Computed values

## Ag2CuIn3Sn2 (space group Pm), [010], [100] shear strain component = +1.5%
DFT (PBE) results
mean distance to the nearest neighbour: 2.759 Å
shortest distance from Ag to its first shell of neighbours: 2.815 Å
longest distance from Ag to its first shell of neighbours: 3.284 Å

## K3TaNb2O9 (space group P4/mmm), +1.12% shear strain between [001] and [110]
DFT (PBEsol) results
energy relative to the unstrained cell: -1.136 meV/atom
shear stress: 1.058 GPa

## Al3BAs4 (space group P-43m)
PET-OMat-S (machine-learned potential) results
shear modulus (Hill average): 49.07 GPa
Young's modulus (Hill average): 121.2 GPa
elastic constant C11: 123.9 GPa
elastic constant C12: 52.28 GPa
elastic constant C44: 60.60 GPa

## LaBiTi2O6 (space group P4/mmm)
DFT (PBEsol) results
lattice constant a: 3.906 Å
lattice constant c: 7.933 Å
density: 7.402 g/cm³
mean distance to the nearest neighbour: 2.115 Å
shortest distance from Ti to its first shell of neighbours: 1.958 Å
longest distance from Ti to its first shell of neighbours: 2.007 Å

## MgV2O6 (space group C2/m), at 4 GPa
DFT (PBEsol) results
volume: 10.5 Å³ per atom
observed: MgV2O6 (C2/m) at ambient pressure: volume 11.28 Å³/atom (diffraction)

## Pb2HfSnO6 (space group P4mm), +1% biaxial strain in the (001) plane
DFT (PBEsol) results
volume: 14.1 Å³ per atom

## KRbCu2O3 (space group R-3m)
MACE-MPA-0 (machine-learned potential) results
elastic constant C11: 79.92 GPa
elastic constant C12: 59.09 GPa
elastic constant C13: -11.51 GPa
elastic constant C33: 17.37 GPa
elastic constant C44: -0.04 GPa

## LaYH6O6 (space group P-6), fixed YInH6O6 cell
LAK results
hole mass (harmonic mean over directions): 1.082 m_e

## RuCoAl2 (space group P4/mmm), at 3 GPa
DFT (PBEsol) results
lattice constant a: 2.897 Å
lattice constant c: 5.775 Å
density: 7.332 g/cm³
mean distance to the nearest neighbour: 2.491 Å
shortest distance from Al to its first shell of neighbours: 2.477 Å
longest distance from Al to its first shell of neighbours: 2.991 Å

## Co2NiSi6 (space group P-3m1)
DFT (PBE) results
volume: 12.9 Å³ per atom

## Ca2GdBiO6 (space group Fm-3m)
PBE+U results
largest spin moment on one atom: 6.830 μB

## ordered Al0.5In0.5N (space group P-4m2), fixed ScInN2 cell
PBE0 results
calculated smallest direct gap: 1.964 eV
observed: Al0.5In0.5N (alloy, wurtzite, P63mc): optical gap 2.56 eV (film, sputtered on sapphire, degenerate n-type 10^20-10^21 cm-3, Burstein-Moss shifted)